FeB-type MnB (space group Pnma)
functional: DFT-PBE
mean atomic volume: 8.3 Å³/atom
observed: volume = 8.59 Å³/atom (300 K, diffraction)

B2 ScAg, (110) face, film thickness 9.7 Å
functional: r2SCAN+rVV10
density of states N(E) averaged over approximately EF ± 0.2 eV: 0.971 states/eV per atom

monoclinic Mg2Cd3HgTe6 (space group #5)
functional: DFT (r2SCAN)
average distance between Hg and its 4 nearest neighbours: 2.850 Å
average distance between Cd and its 4 nearest neighbours: 2.840 Å

mattagamite (cobalt ditelluride), (010) face, film thickness 12.6 Å
functional: DFT-PBEsol
remark: doubtful
maximum site-projected spin moment: 0.000 μB